Simulation summary

Calculations on a neutral vacant O site (4-fold site) in Hf₂O₈TiZr [I-42m] (24-atom cell) with r2SCAN meta-GGA yield a maximum atomic displacement in the host lattice of 0.221 angstrom.
Calculations on a (001) slab of ThB₁₂ (thorium dodecaboride) [Fm-3m] (3.8 Å film) with r2SCAN meta-GGA (remark: doubtful) yield a near-Fermi-level density of states (DOS, window half-width ≈ 0.2 eV) of 0.135 states/eV per atom.
Calculations on the (010) surface of TiNbO4 [Cmmm] (6.8 Å film) with DFT (PBEsol) yield a ⟨d_NN⟩ of 1.907 angstrom, a slab thickness between the outermost nuclei of 6.187 angstrom and a minimum atomic pair distance r_min of 1.857 angstrom.
Calculations on a neutral O vacancy (site 1 of 3) in Rb2WO4 [P-1] (28-atom cell, from the pure elements) with r2SCAN meta-GGA (remark: doubtful: it includes the strain energy of another functional's geometry) yield a defect formation enthalpy ΔH_f of 5.0 eV.
Calculations on beta-gallium oxide with HSE06@PBE yield a calculated E_gap of 4.3 eV. In experiments on Ga2O3 (C2/m), the band gap is 4.7 eV (beta (monoclinic), XPS O 1s energy loss).
Calculations on a (11-20)-cut slab of MoN (molybdenum mononitride) (about 9 Å thick, with W for the outermost Mo) with DFT (PBEsol) yield a near-Fermi-level density of states (DOS, window half-width ≈ 0.2 eV) of 0.650 states/eV per atom.
Calculations on Ga₂PSb [I-42d] with DFT (PBEsol) (remark: doubtful) yield a static dielectric constant ε_0 of 16.
With HSE03, we obtain for a (010)-cut slab of AlIn₃N₆Sc₂ (about 10 Å thick (on the ordered crystal's own axes)) a calculated minimum direct band gap of 1.060 eV.